Formula & Space group & Theory & Dominant Raman peak position (shifts > 50 cm⁻¹) [cm-1] & Absolute Raman efficiency of the dominant line at wavenumbers greater than 50 cm⁻¹ [10⁻⁹ per cm and steradian] & Combined scattering efficiency of all Raman peaks above 50 cm⁻¹ (longitudinal optical phonons omitted) [10⁻⁹ per cm and steradian] & Raman peak area ratio A_strongest/A_total for non-LO modes above 50 cm⁻¹ [%] & ω_max(Γ) without LO-TO splitting [cm-1] & experimental value \\
\hline
thallium palladium fluoride Tl2PdF6 & Fm-3m, no. 225 & r2SCAN & 193 & 266.7 & 445.8 & 60 & 589 & - \\
thorium nitride iodide (ThNI) & P4/nmm, no. 129 & r²SCAN+rVV10 & 93 & 759.4 & 1275.2 & 60 & 571 & - \\
Li3VO4 & I-42m & r2SCAN & 839 & 172.3 & 334.4 & 52 & 839 & Li3VO4 (Pmn21): highest zone-centre phonon 884 cm⁻¹ (powder, infrared absorption) \\